First-principles data

LiBiO2 in P4/nmm / r2SCAN+D4 / formation energy per atom: -1.57 eV atom⁻¹
indium antimonide in Pa-3 / r2SCAN+rVV10 / calculated density: 6.24 g/cm3 / energy relative to the most stable decomposition products: 71 meV atom⁻¹ / atomization energy per atom: 2.85 eV atom⁻¹ / DOS at E_F: 0.03 per eV per atom [experiment: InSb (F-43m): cohesive energy 2.81 eV per atom (with the zero-point energy taken out); InSb (zincblende, F-43m): density 5780 kg/m³ (298 K)]
Lu2In2Hf3O12 in P-1 / r2SCAN meta-GGA / calculated density: 9.14 g/cm3 / energy relative to the most stable decomposition products: 33 meV atom⁻¹ / atomization energy per atom: 6.79 eV atom⁻¹
rhombohedral perovskite CuLaO3 / r2SCAN+rVV10 / calculated density: 7.32 g/cm3 / energy relative to the most stable decomposition products: -50 meV atom⁻¹ / atomization energy per atom: 5.72 eV atom⁻¹